| Compound | Space group | System | Method | Remark | Result | experiment |
|---|---|---|---|---|---|---|
| cubic Laves phase LaAl2 | - | - | revPBE+D3 | - | elastic constant C33 154 GPa; elastic constant C44 46.8 GPa; elastic constant C66 46.8 GPa | - |
| rhombohedral AsI3 | R-3 | - | r²SCAN0 | - | lattice constant a 7.412 Å; lattice constant c 22.270 Å | a = 7.208, c = 21.415 Å (rhombohedral molecular, 300 K, hexagonal setting, synchrotron powder XRD) |
| BiTeI | P3m1 | - | AM05 | it relaxed far from the starting structure; without LO-TO splitting | highest zone-center phonon 151 cm-1 | highest zone-centre phonon = 150 cm⁻¹ (trigonal layered ambient-pressure phase, single crystal, polarised Raman spectroscopy) |
| tetragonal RhGa3 intermetallic | P4_2/mnm | - | vdW-DF2 | - | formation energy -0.30 eV/atom | formation enthalpy = -179.6 kJ/mol (powder, high-temperature direct synthesis calorimetry) |
| hexagonal Mn3Sn intermetallic | P6_3/mmc | - | PBEsol | - | spin moment of Mn 1.81 μB | ordered moment = 3 μB (hexagonal, AB-stacked breathing kagome, for Mn, neutron diffraction) |
| rock-salt PbTe | Fm-3m | geometry optimized at the r²SCAN+rVV10 level | r²SCAN+rVV10 with independent particles and G0W0's gap, where absorption reaches 1 per μm | - | computed optical gap 1.46 eV | band gap = 0.3 eV (298 K) |
| BiNbO4 | Pnna | - | revPBE+D3 | - | lattice constant a 5.735 Å; lattice constant b 11.644 Å; lattice constant c 5.019 Å | a = 5.683, b = 11.717, c = 4.985 Å (diffraction, on the paper's own axes) |
| cementite (Fe3C) | - | - | PBE+D3 | - | spin moment of Fe 1.81 μB | - |
| D022 NbAl3 | I4/mmm | - | HSEsol | - | volume 15.5 Å³/atom | - |
| cubic SrF2 | Fm-3m | - | PBE+D3 | - | electronic permittivity 2.24 | electronic permittivity = 2.08 (fluorite) |
| Tl2O3 | Ia-3 | - | revTPSS | - | lattice constant a 10.660 Å | a = 10.59 Å (D5_3 (bixbyite type), diffraction) |
| Nb2CAs MAX phase | P6_3/mmc | - | PBE+D3 | the same as without the splitting, since it is a metal in PBE+D3 | highest phonon at Γ with LO-TO splitting 628 cm⁻¹ | - |
| KTaO3 | Pm-3m | - | r²SCANh | - | computed least direct gap 4.07 eV | smallest direct gap = 4.15 eV (295 K, spectroscopic ellipsometry) |
| rock-salt NaF | Fm-3m | on the r2SCAN structure | r²SCAN with independent particles and G0W0's gap, where absorption reaches 1 per μm | - | computed optical gap 11.82 eV | band gap = 11.0 eV |
| orthorhombic Tl3PS4 | Pnma | - | revPBE | it relaxed far from the starting structure | volume 34.5 Å³/atom | volume = 26.53 Å³/atom (diffraction) |
| C40 CrSi2 | P6222 | - | PBE | - | formation energy -0.35 eV/atom | formation enthalpy = -23.1 kcal/mol (298 K) |